Computed values

formula & system & functional & computed band gap [eV] & expt. \\
\hline
wurtz-kesterite Li$_2$ZnSnS$_4$ & start: r²SCAN & GW (G0W0 from r2SCAN) & 3.99 & band gap 2.87 eV (powder, diffuse reflectance) \\